{"compound": "O₆RuScSr₂", "space_group": "P1̄, no. 2", "method": "r²SCAN", "volume [Å³ per atom]": 12.7}
{"compound": "Cu2InGaTe4", "space_group": "I-4", "method": "r²SCAN", "volume [Å³ per atom]": 28.8}
{"compound": "Al₂B₂BaO₇", "space_group": "R32, no. 155", "method": "r²SCAN", "volume [Å³ per atom]": 14.9}
{"compound": "CuTiZr", "space_group": "I4mm, no. 107", "method": "r²SCAN", "volume [Å³ per atom]": 17.2}
{"compound": "Ca₃Ge₃Ni₂", "space_group": "Cmcm, no. 63", "method": "r²SCAN", "volume [Å³ per atom]": 19.8}
{"compound": "Cl₄KOTa", "space_group": "C2, no. 5", "method": "r²SCAN", "volume [Å³ per atom]": 24.9}
{"compound": "L12 Rh₃Ta", "method": "r²SCAN", "volume [Å³ per atom]": 14.4, "experimental value": "volume 14.38 Å³/atom (diffraction)"}
{"compound": "Pt₄Si", "space_group": "P4/nmm, no. 129", "method": "r²SCAN", "volume [Å³ per atom]": 15.4}
{"compound": "ilmenite nickel(II) titanate", "method": "r²SCAN", "volume [Å³ per atom]": 10.0, "experimental value": "volume 10.11 Å³/atom (diffraction)"}
{"compound": "Gd2Ni(SO4)2(TeO3)2", "space_group": "P-1", "method": "r²SCAN+U", "volume [Å³ per atom]": 13.8}
{"compound": "Ru₃W", "space_group": "P6̄m2, no. 187", "method": "r²SCAN", "volume [Å³ per atom]": 14.1}
{"compound": "B₆TaTi₄", "space_group": "Amm2, no. 38", "method": "r²SCAN", "volume [Å³ per atom]": 10.1}